Calculated properties

GaGeLaZn$_2$ (space group Imm2) by HSE06 hybrid DFT => computed bandgap 0.0 eV
AgBr$_3$Pb (space group Pm), +1.2% biaxial strain in the (001) plane by HSE06 hybrid DFT => computed bandgap 3.3 eV
Ta3Nb2Mo (space group Cmmm) by r2SCAN+SOC => computed bandgap 0.0 eV
BeCd$_3$SeTe$_3$ (space group Pmm2) by GW (G₀W₀@r2SCAN) => computed bandgap 1.8 eV
2H-WTe2 (space group P63/mmc) by DFT-LDA => computed bandgap 0.9 eV [measured: WTe2 (1T' monolayer, Pmn21): band gap = 0.06 eV (monolayer, film, ARPES)]
AlH$_6$Ti (space group R-3), on the lattice of CrAlH6 by HSE06 hybrid DFT (remark: doubtful: the run may have ended in a false, metastable or unconverged electronic or spin state) => computed bandgap 0.0 eV
Mg$_3$N$_4$SnSr (space group Cm), +1.5% biaxial strain in the (001) plane by evGW@r2SCAN => computed bandgap 2.5 eV
L21 Co$_2$FeSi, +2.25% biaxial strain in the (001) plane by HSE06 hybrid DFT => computed bandgap 0.0 eV
BrHORb$_2$ (space group P2$_1$/m), -1% uniaxial strain along [001] by DSH => computed bandgap 7.6 eV
In$_2$La$_3$Zn (space group P4/mmm), +1.5% biaxial strain in the (001) plane by r2SCAN meta-GGA => computed bandgap 0.0 eV
Heusler AlIr$_2$Mn by HSE06 hybrid DFT => computed bandgap 0.0 eV
Ir5Pt (space group P4/mmm) by HSE12s => computed bandgap 0.0 eV
GeSSn$_2$Te$_2$ (space group P3m1) by HSE06 hybrid DFT => computed bandgap 0.5 eV
Sr2HfSe4 (space group Pbam) by r2SCAN meta-GGA => computed bandgap 1.4 eV
BaCd$_2$Sb (space group P4mm) by HISS => computed bandgap 0.0 eV
beta-Al2TiO5 (space group Cmcm) by HISS => computed bandgap 5.6 eV